Simulation summary

We ran HSE on CsVOBrCl3 (space group P1) (+2% biaxial strain in the (100) plane) and found that its calculated band gap is 2.25 eV.
We ran HSE on CsAg$_{5}$Bi$_{2}$ (space group P3m1) and found that its calculated band gap is 0.00 eV.
We ran HSE on Ti$_{6}$BSb$_{2}$ (space group P$\bar{6}$2m) and found that its calculated band gap is 0.00 eV.
When Al$_{3}$NAs$_{2}$ (space group I$\bar{4}$m2) (+1.5% uniaxial deformation along [110], cell otherwise fixed) is calculated with r²SCAN, the calculated band gap is 0.68 eV.
We ran SCAN on Ag$_{2}$InSnSb$_{2}$ (space group R3m) (-1.5% uniaxial deformation along [0001]) and found that its calculated band gap is 0.00 eV.
When rock-salt HfN (space group Fm-3m) (+1.6% uniaxial strain along [111], other dimensions held) is calculated with HSE, the calculated band gap is 0.00 eV. In the lab, unstrained HfN (Fm-3m) shows a band gap of 0 eV (a metal, no gap).
We ran r²SCAN0 on Hg4SSe2Te (space group Pmm2) (on the lattice of Cd4SSe2Te) and found that its calculated band gap is 0.69 eV.
When C54 TiSi$_{2}$ (space group Fddd) (-1.2% uniaxial deformation along [001]) is calculated with DFT-LDA, the calculated band gap is 0.00 eV. Experimentally, unstrained TiSi2 (face-centred orthorhombic, Fddd) has a band gap of 0 eV (a metal, no gap).
When MnCoZn$_{4}$ (space group P4/mmm) (-2% uniaxial deformation along [100]) is calculated with DFT-LDA, the calculated band gap is 0.00 eV.
We ran r²SCAN on Ag$_{2}$HgGeS$_{3}$Te (space group Cm) ((001) biaxial strain, ε = -1.5%) and found that its calculated band gap is 0.26 eV.
When Sr3V2O8 (space group R-3m) (-1.2% biaxial strain in the (0001) plane) is calculated with HSE, the calculated band gap is 5.30 eV. In experiments on unstrained Sr3V2O8 (R-3m), the band gap is 3.45 eV (powder, 295 K, UV-visible diffuse reflectance).
We ran DFT-LDA on AgNbO$_{3}$ (space group P4mm) and found that its calculated band gap is 1.31 eV. Experiment gives AgNbO3 (phase not stated) a band gap of 2.9 eV.
We ran r²SCAN on BaNiPF (space group P4/nmm) ((001) biaxial strain, ε = -0.8%) and found that its calculated band gap is 0.00 eV.
We ran HISS on AgZnAsO$_{4}$ (space group I$\bar{4}$) ((001) biaxial strain, ε = +1.5%) and found that its calculated band gap is 3.77 eV.
When AuAg2 (space group C2/m) is calculated with HSE, the calculated band gap is 0.00 eV.
We ran HSE on B$_{2}$NP (space group I$\bar{4}$2d) (at 6 GPa) and found that its calculated band gap is 3.43 eV.
We ran sX-LDA on CuGeF$_{6}$ (space group P$\bar{1}$) and found that its calculated band gap is 7.62 eV.
We ran HSE on CaHe2SnF6 (space group Fm-3m) and found that its calculated band gap is 8.46 eV.
When CdZn2SeTe2 (space group P3m1) is calculated with HSE, the calculated band gap is 1.07 eV.
When GaAlNP (space group P3m1) (+3% uniaxial strain along [0001]) is calculated with HSE03, the calculated band gap is 0.00 eV.
When W5Mo4 (space group I4/mmm) (-3% biaxial strain in the (100) plane, other dimensions held) is calculated with HSE, the calculated band gap is 0.00 eV.
When MoAs$_{2}$ (space group C2/m) ((001) biaxial strain, ε = +1.6%) is calculated with SCAN+rVV10, the calculated band gap is 0.00 eV. In the lab, unstrained MoAs2 (C2/m) shows a band gap of 0 eV (a metal, no gap).
We ran WC on t-HfO$_{2}$ and found that its calculated band gap is 4.55 eV. In the lab, HfO2 (phase not stated) shows a band gap of 5.5 eV (approximate).
When BeO (space group P42/mnm) (+2% uniaxial strain along [110], other dimensions held) is calculated with MN15, the calculated band gap is 10.47 eV. Experiment gives unstrained BeO (P63mc) a band gap of 10.6 eV.